We ran DFT (PBE) on nickel monoboride (No. 194) and found that its D(E) averaged from about 0.2 eV below to about 0.2 eV above EF is 0.570 states/eV per atom and its average vF is 3.808 10⁵ m/s.

When CoFe (Amm2) is calculated with DFT (PBE), the V/N is 11.4 Å³ per atom. When CoFe (Pm-3m) is measured, the volume is 11.66 Å³/atom (diffraction).

When HgCd4Te5 (No. 82) is calculated with DFT (PBE), the electron effective mass is 0.04 m_e.

We ran DFT-LDA on silver antimony diselenide (No. 123) and found that its V/N is 22.4 Å³ per atom.

We ran DFT (PBEsol) on Ba2ScTaO6 (No. 123) (+1.5% [100] uniaxial strain, lateral dimensions fixed) and found that its strain energy per atom is 2.826 meV per atom and its uniaxial stress (tension positive) is 4.634 GPa.

When MgIn2Si2 (No. 99) is calculated with DFT (PBEsol), the D(E) averaged from about 0.2 eV below to about 0.2 eV above EF is 0.336 states/eV per atom.

When LuYSc2O6 (P4/mmm) is calculated with DFT (PBEsol) (remark: doubtful), the hole effective mass (harmonic mean over directions) is 0.867 m_e.

When chalcopyrite cadmium tin diarsenide (No. 122) is calculated with DFT (PBEsol), the E_f is -0.09 eV/atom. In experiments on it, the formation enthalpy is -0.157 eV/atom.

When ScIn3O6 (No. 146) (uniaxial [0001] strain of -2%) is calculated with DFT (PBEsol), the mean transverse strain ε_trans is 0.533 %.

We ran mBJ on Pb2TiSiO6 (No. 123) and found that its hole effective mass (harmonic mean over directions) is 0.515 m_e.

We ran DFT (PBE) on disodium telluride (No. 194) and found that its V/N is 28.6 Å³ per atom. In experiments on Na2Te (Fm-3m), the volume is 32.42 Å³/atom (diffraction).

We ran PBE+D3(BJ) on TaWSe2Te2 (No. 156) (+1.5% (0001) biaxial strain) and found that its unit-cell parameter a is 3.479 Å, its cell parameter along the c axis is 26.31 Å, its crystal density is 9.370 g/cm3, its average nearest-neighbor distance ⟨dNN⟩ is 2.654 Å, its shortest W–neighbor distance in the first coordination shell is 2.565 Å and its distance from tungsten to the furthest atom in its first coordination sphere is 2.726 Å.

When Mn2P2S3Se3 (No. 146) (+3% (0001) biaxial strain) is calculated with r2SCAN+rVV10, the maximum local spin moment is 4.390 Bohr magnetons. Measurements on unstrained MnPS1.5Se1.5 (alloy, layered rhombohedral, MnPSe3 type, R-3) find an ordered moment of 4.37 μB (for Mn, 15 K, neutron magnetic PDF).

When manganous oxide (No. 131) is calculated with PET-OMat-S (machine-learned potential) (remark: not the ground state), the wavenumber of the lowest-lying optical phonon at the Brillouin zone centre (negative if imaginary) is 100.6 cm-1.

We ran AM05 on Li2NbBiO6 (R3) (remark: doubtful: it includes the strain energy of another functional's geometry) and found that its E_f is -1.78 eV/atom.

When TaNbRu6 (No. 123) (uniaxial [100] strain of +1.5%) is calculated with PET-OMat-S (machine-learned potential), the strain energy per atom is 1.966 meV per atom and the uniaxial stress (tension positive) is 2.873 GPa.